We ran MACE-MPA-0 (machine-learned potential) on calcium metatantalate [No. 123] (remark: without LO-TO splitting) and found that its highest optical phonon frequency at Γ is 928 cm⁻¹. We ran SevenNet-0 (machine-learned potential) on Pb2CdSnS4 [No. 25] (remark: without LO-TO splitting) and found that its highest optical phonon frequency at Γ is 240 cm⁻¹. We ran PET-OMAD-S (machine-learned potential) on Cu2InSeS2 [Cc] (remark: without LO-TO splitting) and found that its highest optical phonon frequency at Γ is 316 cm⁻¹. When In7P6Sb [No. 8] is calculated with PET-OMAD-S (machine-learned potential) (remark: without LO-TO splitting), the highest optical phonon frequency at Γ is 330 cm⁻¹. When C10Br8 [No. 14] is calculated with r²SCAN+D3(BJ) (remark: without LO-TO splitting), the highest optical phonon frequency at Γ is 1529 cm⁻¹. When AuCu3-type YSn3 is calculated with r²SCAN (remark: without LO-TO splitting), the highest optical phonon frequency at Γ is 147 cm⁻¹. When TiTaAl [No. 194] is calculated with EAM (force field) (remark: without LO-TO splitting), the highest optical phonon frequency at Γ is 291 cm⁻¹. When ordered Ga0.5Al0.5P0.75Sb0.25 [No. 8] is calculated with GGA-PBEsol (remark: without LO-TO splitting), the highest optical phonon frequency at Γ is 432 cm⁻¹. We ran PET-OMat-S (machine-learned potential) on wurtzite cadmium(II) oxide [No. 186] (uniaxial strain ∥ [11-20]: +1%) (remark: without LO-TO splitting) and found that its highest optical phonon frequency at Γ is 421 cm⁻¹. Experimentally, unstrained CdO (rocksalt, Fm-3m) has a highest zone-centre phonon of 262 cm⁻¹ (infrared measurements). We ran PET-OMat-S (machine-learned potential) on Co4NiCu [No. 156] (remark: without LO-TO splitting) and found that its highest optical phonon frequency at Γ is 279 cm⁻¹. We ran GGA-PBEsol on cesium selenite [No. 150] (remark: without LO-TO splitting) and found that its highest optical phonon frequency at Γ is 790 cm⁻¹. When LuIrAl [No. 189] is calculated with GGA-PBEsol (remark: without LO-TO splitting), the highest optical phonon frequency at Γ is 334 cm⁻¹. When Co2Ni3Al3 [No. 123] is calculated with GGA-PBEsol (remark: without LO-TO splitting), the highest optical phonon frequency at Γ is 353 cm⁻¹. When Ba4Sr6PdAu [No. 47] is calculated with MACE-MPA-0 (machine-learned potential) (remark: without LO-TO splitting), the highest optical phonon frequency at Γ is 127 cm⁻¹. We ran GGA-PBEsol on RbAgSiH6 [No. 149] (remark: without LO-TO splitting) and found that its highest optical phonon frequency at Γ is 1677 cm⁻¹. When trigonal selenium [No. 152] (uniaxial strain ∥ [11-20]: +4.5%) is calculated with r²SCAN+D3(BJ) (remark: without LO-TO splitting), the highest optical phonon frequency at Γ is 238 cm⁻¹. When unstrained Se (trigonal selenium, P3121) is measured, the highest zone-centre phonon is 237 cm⁻¹ (single crystal, A1, Raman).